Simulation summary

formula  space group  case  theory  remark  result  experiment
MnFeIr2Co2Ga2  P-4m2  -  r2SCAN meta-GGA  -  ΔEf -0.41 eV atom⁻¹  -
wurtzite GeC  P63mc  -2.25% biaxial strain in the (0001) plane, other dimensions held  PBEsol+D3  -  calculated direct band gap 3.643 eV  -
WCo4Ir4  Cm  -  DFT (PBEsol)  -  magnetic moment per atom 0.20 Bohr magnetons per atom  -
TaW3Cu2  Cmmm  -1.5% [010] uniaxial strain  DFT (PBEsol)  -  electronic density of states near the Fermi level (within about 0.2 eV) 0.654 states/eV per atom; strain energy 2.709 meV/atom; stress along the uniaxial loading direction (positive for tension) -3.842 GPa  -
BN  R3m  -  DFT (PBEsol)  -  volume 5.9 Å^3/atom  BN (F-43m): volume 5.91 Å³/atom (diffraction)
Zr4AuAsO2  P-6m2  -  MACE-MPA-0 (machine-learned potential)  -  C44 71.99 GPa; Voigt-Reuss-Hill Poisson ratio ν_VRH 0.371; longitudinal acoustic velocity (polycrystalline average) 5.189 km s⁻¹; transverse sound velocity vt of the polycrystalline aggregate 2.351 km s⁻¹; Debye temperature from elastic constants 308.1 K  -
Ti2Rh4Ni2B  I4/mmm  -  MACE-MPA-0 (machine-learned potential)  -  Hill shear modulus 90.56 GPa; Hill Young's modulus EH 240.1 GPa; C11 387.4 GPa; C12 151.9 GPa; C13 163.8 GPa; C33 334.4 GPa  -
Cu2MoO4  C2/c  -  DFT (PBEsol)  -  ΔEf -1.29 eV atom⁻¹  -
Cr3Au  Cmmm  -  HSE06 hybrid DFT  not the ground state; doubtful  volume 12.9 Å^3/atom  -
MgMn2Rh3  P4/mmm  -  PET-OMat-S (machine-learned potential)  without LO-TO splitting  highest phonon wavenumber at q = 0 (without LO–TO splitting) 298 cm-1  -
Re4Fe2CoNi3  P4mm  -  MACE-MPA-0 (machine-learned potential)  -  C11 233.8 GPa; C12 314.7 GPa; C13 243.3 GPa; C33 402.7 GPa; C44 147.8 GPa  -
BaSrMg4O6  C2/m  -  PET-OMat-S (machine-learned potential)  without LO-TO splitting  highest phonon wavenumber at q = 0 (without LO–TO splitting) 555 cm-1  -
Pd2NiIn  P4/mmm  in the Pd2AuIn lattice  r2SCAN meta-GGA  -  mean nearest-neighbour (NN) spacing 2.837 Å; average distance from the Ni site to its 12 nearest neighbors 2.866 Å  -
Ni4B  R-3m  -  WC  -  maximum site-projected spin moment 0.408 μB  -
Co4Al3Ge  Pmmm  ε = -3% along [001], all other strain components zero  DFT (PBEsol)  -  strain energy 12.21 meV/atom; stress along the uniaxial loading direction (positive for tension) -11.53 GPa  -
Zn3BeN2O  P4/mmm  -  HSE06 hybrid DFT  -  C33 285.3 GPa; C44 32.58 GPa; Voigt-Reuss-Hill Poisson ratio ν_VRH 0.365; longitudinal acoustic velocity (polycrystalline average) 6.099 km s⁻¹; transverse sound velocity vt of the polycrystalline aggregate 2.814 km s⁻¹; Debye temperature from elastic constants 435.6 K  -
HfV3Pb2C2  P3m1  -  DFT (PBEsol)  -  volume 14.8 Å^3/atom  -
Ti5Fe4Ni  P4/mmm  -  r2SCAN meta-GGA  -  ΔEf -0.24 eV atom⁻¹  -
WRhNiAg  P4mm  -  HSE12s  -  calculated band gap 0.00 eV  -
W3Mo4  I4/mmm  -  DFT (PBEsol)  -  bulk modulus K 298 GPa  -
Cr3Fe5  Cmmm  -  PET-OMat-S (machine-learned potential)  -  lowest q = 0 optical phonon frequency ν_opt (minus sign if imaginary) 129.7 cm-1  -
Ba4Hf3O10  I4/mmm  -3% uniaxial strain along [001], other dimensions held  HSE06 hybrid DFT  -  calculated direct band gap 5.180 eV; strain energy 12.84 meV/atom; stress along the uniaxial loading direction (positive for tension) -9.130 GPa  -
C34H28N4  C2/m  -  SCC-DFTB+LJ (tight binding)  -  calculated direct band gap 1.870 eV  -
GeSiO4  I41md  under biaxial strain of -3% in the (001) plane  DFT (PBEsol)  -  static dielectric constant ε0 11.5  -
lithium oxide (Li2O)  Pnma  under biaxial strain of -1.5% in the (100) plane  HSE06 hybrid DFT  -  largest Li–ligand distance in the first coordination shell 2.079 Å; εzz (z normal to the (100) plane) 0.557 %  -
RbYIn2Br6  R3  (10-10) biaxial strain, ε∥ = +1.6%, ε⊥ = 0  HSE06 hybrid DFT  -  mean nearest-neighbour (NN) spacing 2.961 Å; shortest In–X distance (X in the first shell) 3.207 Å; largest In–ligand distance in the first coordination shell 3.615 Å  -
V4RhPt  F-43m  -  PET-OMat-S (machine-learned potential)  -  volume 13.6 Å^3/atom  -
SnZrTi2O8  P422  -  HSE06 hybrid DFT  -  onset of the high-absorption region (α ≥ 10/μm) 4.758 eV; power reflection coefficient at 589 nm 16.38 %; n at 589 nm 2.360; k (589 nm) 0.000; n at 193 nm 2.895; k (193 nm) 1.080  -
Ti3FeO6  Cmc21  -  r2SCAN meta-GGA  -  ΔEf -2.82 eV atom⁻¹  -
CuS2O7  P-1  at 3 GPa  LDA+U  -  maximum site-projected spin moment 0.000 μB  -
U2Cu4Sb5  I4/mmm  -  DFT (PBEsol)  -  electronic density of states near the Fermi level (within about 0.4 eV) 1.233 states/eV per atom; spin polarization P close to the Fermi level 67.27 %; maximum site-projected spin moment 1.892 μB  -
HfCr4Zn3  P4/mmm  in the HfCr4Al3 lattice  r2SCAN meta-GGA  -  transverse sound velocity vt of the polycrystalline aggregate 2.900 km s⁻¹; Debye temperature from elastic constants 389.9 K  -